Simulation summary

In2SeS (R3m), sheet, 4 layers; PBE+D3(BJ); cleavage energy: 0.30 J m-2
ZrTa2C3 (P-3m1), (10-10)-oriented surface, 8.4 Å thick film; PBE; work function Φ: 4.45 eV
ordered Mg0.5Zn0.5O (P-4m2), magnesium-site silver, sublattice concentration 1/8; PBE; length of lattice vector a: 3.321 Å; c-axis lattice parameter: 4.517 Å; mean distance between the dopant and its 4 nearest neighbours: 2.221 Å; volume change per atom: 1.713 %
coesite (silicon(IV) oxide), oxygen-site nitrogen (site 3 of 5), sublattice concentration 1/16; r²SCAN; calculated largest Eg near the Fermi energy: 3.957 eV; calculated occupied-unoccupied gap: 1.443 eV; vs lab value: undoped SiO2 (quartz, P3121): band gap = 9.0 eV (approximate)
In3As2Sb (P3m1), (11-20)-oriented surface, 8.8 Å thick film; PBEsol; electron affinity (EA): 4.03 eV
TaWS4 (Cm), 2D form, 1-layer slab; optB88-vdW; near-Fermi-level density of states (DOS, window half-width ≈ 0.2 eV): 0.429 states/eV per atom
Ti3CrN4 (Pm-3m), nitrogen-site chlorine (next to 6 Ti), dopant: Cl, 25%; PBE; near-Fermi-level density of states (DOS, window half-width ≈ 0.4 eV): 0.540 states/eV per atom; spin polarization around the Fermi energy: 6.74 %; total spin moment ms of the cell: 2.971 μ_B; largest atomic spin magnetic moment: 2.603 μ_B
GaYAlN3 (C2/m); HSE06@PBE; calculated bandgap: 2.87 eV
Pd2InSb (Pmn21), (100) surface, 7.9 Å film; r²SCAN; near-Fermi-level density of states (DOS, window half-width ≈ 0.2 eV): 0.357 states/eV per atom
ordered ZnS0.25Se0.75 (R3m); r²SCANh; calculated smallest direct gap: 2.602 eV
Ir2AlGa (P4/mmm); PET-OMAD-S (machine-learned potential); average volume per atom: 13.5 Å3/atom
NiAuAg6In4 (Cm); r²SCAN; D_calc: 10.33 g/cm3; average nearest-neighbor distance ⟨dNN⟩: 2.834 Å; length of lattice vector a: 10.18 Å; cell length b: 9.657 Å; c-axis lattice parameter: 5.123 Å; conventional unit cell angle β: 119.6 °
Co4PdPtNi8 (P2/m); r²SCAN; near-Fermi-level density of states (DOS, window half-width ≈ 0.4 eV): 1.115 states/eV per atom; spin polarization around the Fermi energy: -72.60 %; largest atomic spin magnetic moment: 2.004 μ_B
Zn4TeSSe2 (Cm); PBEsol; D_calc: 5.260 g/cm3; average nearest-neighbor distance ⟨dNN⟩: 2.400 Å; length of lattice vector a: 13.31 Å; cell length b: 4.017 Å; c-axis lattice parameter: 6.949 Å; conventional unit cell angle β: 100.1 °
BeCd2Te3 (Imm2); PBE; calculated bandgap: 1.33 eV
PtGe2 (Pnnm), (010) surface, 6.2 Å film; LDA (remark: doubtful: it includes the strain energy of another functional's geometry); surface energy γ: 1.30 J m-2
Cs2CdF4 (I4/mmm), (001)-oriented surface, 22.3 Å thick film; PBE; valence band maximum below the vacuum level: 5.50 eV
TiMoN (I41md), (110) surface, 4.4 Å film; r²SCAN; work function Φ: 3.60 eV
HfMo (Cmmm), (010)-oriented surface, 12.3 Å thick film; SevenNet-l3i5 (machine-learned potential); surface energy γ: 1.12 J m-2
FeSi-type ruthenium monosilicide, (001)-oriented surface, 7.1 Å thick film; rSCAN (remark: doubtful: it includes the strain energy of another functional's geometry); surface energy γ: 2.31 J m-2
Fe3Ge (Pm-3m); PBE; near-Fermi-level density of states (DOS, window half-width ≈ 0.4 eV): 0.825 states/eV per atom; spin polarization around the Fermi energy: -46.68 %; largest atomic spin magnetic moment: 2.123 μ_B; vs lab value: ordered moment = 2.2 μB (for Fe, by magnetisation measurements)
GeSi5 (P-1), germanium-site phosphorus, sublattice concentration 1/4; PBEsol (remark: doubtful); substitution energy: 0.10 eV
ordered ZnSe0.5Te0.5 (P3m1); LAK; mh* (harmonic average over directions): 0.306 mₑ
Cu2Sb-type manganese aluminum germanide (P4/nmm), (100)-oriented surface, 7.7 Å thick film; PBEsol; average nearest-neighbor distance ⟨dNN⟩: 2.479 Å; slab thickness between the outermost nuclei: 6.099 Å; shortest nearest-neighbor distance: 2.442 Å